Calculated properties

Crystal & Space group & System & Theory & Remark & Result & experiment \\
\hline
UCo2Ni2Sn & Imm2 & - & r²SCAN & doubtful: it includes the strain energy of another functional's geometry & formation energy -0.1 eV/atom & - \\
α-arsenic telluride & - & (100) plane strained biaxially by -2.4% & PET-OMat-S+D3(BJ) (machine-learned potential) & - & volume 27 Å³/atom & unstrained As2Te3 (C2/m): volume 28.25 Å³/atom (diffraction) \\
lanthanum iridium oxide (La4IrO7) & C2/m & - & SevenNet-0 (machine-learned potential) & - & lowest optical phonon at the zone centre (negative if imaginary) 50.33 cm⁻¹ & - \\
Rb2KI3Br6 & C2/m & - & HSE06 & - & volume 39 Å³/atom & - \\